{"formula": "Ge3Si2C", "sg": "P3m1", "case": "+1% biaxial strain in the (10-10) plane", "xc": "GFN1-xTB (tight binding)", "volume [Å³ per atom]": 20.1}
{"formula": "Ba₄Pt₄Zn₃Cd", "sg": "Imm2", "xc": "DFT (r2SCAN)", "volume [Å³ per atom]": 26.8}
{"formula": "VSe", "sg": "P6₃/mmc", "case": "[0001] axis strained uniaxially by -2%", "xc": "MACE-MPA-0 (machine-learned potential)", "remark": "not the ground state", "volume [Å³ per atom]": 17.9, "lab value": "unstrained VSe (P63/mmc): volume = 16.59 Å³/atom (diffraction)"}
{"formula": "ScNbO4", "sg": "F-43m", "xc": "SevenNet-0+D3(BJ) (machine-learned potential)", "volume [Å³ per atom]": 28.9}